Calculations on Cu2 Ga1 La1 Ti1 (I-4m2) with r²SCAN yield an ab-plane electron-phonon resistivity at 300 K of 98.79 μΩ-cm, a c-axis electron-phonon resistivity at 300 K of 102.4 μΩ-cm, an electron-phonon coupling constant λ of 0.446 and an electron MFP at 300 K of 2.554 nm.

With PBEsol, we obtain for hcp titanium (uniaxial strain ∥ [0001]: +2%) an ab-plane electron-phonon resistivity at 300 K of 48.03 μΩ-cm, a c-axis electron-phonon resistivity at 300 K of 43.93 μΩ-cm, an electron-phonon coupling constant λ of 0.540 and an electron MFP at 300 K of 2.821 nm. In the lab, unstrained Ti (P63/mmc) shows a resistivity of 48 μΩ cm (single crystal, along c, 273 K) and an electron–phonon coupling constant of 0.38 (empirical, from tunnelling, Tc and specific heat). In the lab, unstrained Ti (hcp (α), P63/mmc) shows a resistivity of 46.9 μΩ cm (single crystal, in the basal plane, 300 K).

Calculations on B1 Nb1 Ni1 (P-62m) with r²SCAN (remark: doubtful) yield an ab-plane electron-phonon resistivity at 300 K of 114.4 μΩ-cm, a c-axis electron-phonon resistivity at 300 K of 80.51 μΩ-cm, an electron-phonon coupling constant λ of 0.237 and an electron MFP at 300 K of 6.732 nm.

With r²SCAN, we obtain for B2 C1 Hf3 (I4/mmm) an ab-plane electron-phonon resistivity at 300 K of 9.036 μΩ-cm, a c-axis electron-phonon resistivity at 300 K of 9.634 μΩ-cm, an electron-phonon coupling constant λ of 0.368 and an electron MFP at 300 K of 10.49 nm.

Calculations on Ag1 Ge1 Ti6 (P-6m2) (lattice fixed to that of Ti<sub>6</sub>AgSn) with r²SCAN (remark: doubtful) yield an ab-plane electron-phonon resistivity at 300 K of 111.0 μΩ-cm, a c-axis electron-phonon resistivity at 300 K of 193.0 μΩ-cm, an electron-phonon coupling constant λ of 0.343 and an electron MFP at 300 K of 2.031 nm.

Calculations on SrAg2SnSi (I4mm) (on the lattice of SrMg2SnSi) with PBEsol yield an ab-plane electron-phonon resistivity at 300 K of 23.09 μΩ-cm, a c-axis electron-phonon resistivity at 300 K of 13.73 μΩ-cm, an electron-phonon coupling constant λ of 0.393 and an electron MFP at 300 K of 9.222 nm.

With PBEsol, we obtain for Si2 Y3 (P4/mbm) (lattice fixed to that of Sc<sub>3</sub>Si<sub>2</sub>) an ab-plane electron-phonon resistivity at 300 K of 81.03 μΩ-cm, a c-axis electron-phonon resistivity at 300 K of 111.3 μΩ-cm, an electron-phonon coupling constant λ of 0.556 and an electron MFP at 300 K of 2.315 nm.

With PBEsol, we obtain for Ti4 Zn3 (P6/mmm) (remark: doubtful) an ab-plane electron-phonon resistivity at 300 K of 53.19 μΩ-cm, a c-axis electron-phonon resistivity at 300 K of 45.94 μΩ-cm, an electron-phonon coupling constant λ of 0.719 and an electron MFP at 300 K of 1.963 nm.